Computed values

Crystal  Space group  Case  Functional  Formation energy [eV/atom]  observed
Fe₇Pd₆  Pbam, No. 55  -  DFT-r2SCAN  -0.05  -
bromotrifluoromethane (CBrF₃)  P2₁/c, No. 14  -  r2SCAN+rVV10  -1.44  -
La₅V₃O₇S₆  Pmmn, No. 59  -  DFT-r2SCAN  -2.80  -
PbZrS₃  Pnma, No. 62  -  HSE06+D3  -1.31  -
Fe₂TiAl  Fm3̄m, No. 225  -  DFT-r2SCAN  -0.26  -
Co2AlSi2  P-3m1  -  DFT (LDA)  -0.67  -
Ni7TiO16  P-3m1  -  r2SCAN+U+rVV10  -0.94  -
silver hexafluorotantalate (AgTaF₆)  Fm3̄m, No. 225  -  r2SCAN+rVV10  -2.94  -
ScVGe  I4/mmm, No. 139  -  r2SCAN+rVV10  -0.71  -
Al2W3O12  Pbcn  no spin  DFT-r2SCAN  -2.59  -
SrLaAl3O7  Cmm2  -  r2SCAN+rVV10  -3.48  -
BiSb3Te6  R-3m  -  r2SCAN+rVV10  -0.17  -
AgZn₁₆Si₁₅O₄₈  P1, No. 1  -  DFT-r2SCAN  -2.31  -
CsTbS₂  P6₃/mmc, No. 194  -  DFT-r2SCAN  -2.15  -
Hf8Zr4CN7  R3m  no spin  DFT-r2SCAN  -1.53  -
Bi₁₆O₁₆(SO₃)₇(SeO₃)  P1, No. 1  -  DFT-HSE06  -1.16  -
Ba₂CoTeO₆  C2/m, No. 12  -  r2SCAN+U  -2.22  -
AgCu₂SbTe₄  I4̄2m, No. 121  -  r2SCAN+rVV10  -0.05  -
LiIn₅S₈  F4̄3m, No. 216  -  DFT-r2SCAN  -0.88  -
Sm₂Pt₃Ge₅  Ibam, No. 72  -  DFT-r2SCAN  -0.87  -
Pt₅Ge₂  P6₃cm, No. 185  -  DFT-r2SCAN  -0.16  -
Heusler Ni₂MnSn  Fm3̄m, No. 225  -  DFT-r2SCAN  -0.23  formation enthalpy = -119 kJ/mol, or -0.308 eV per atom (give or take 0.03, by high-temperature direct reaction calorimetry)
lead zirconate (PbZrO₃)  I4/m, No. 87  -  HSEsol  -2.54  -
RaSr₇Cu₁₆Si₈Se₃₂  I222, No. 23  -  r2SCANh  -0.91  -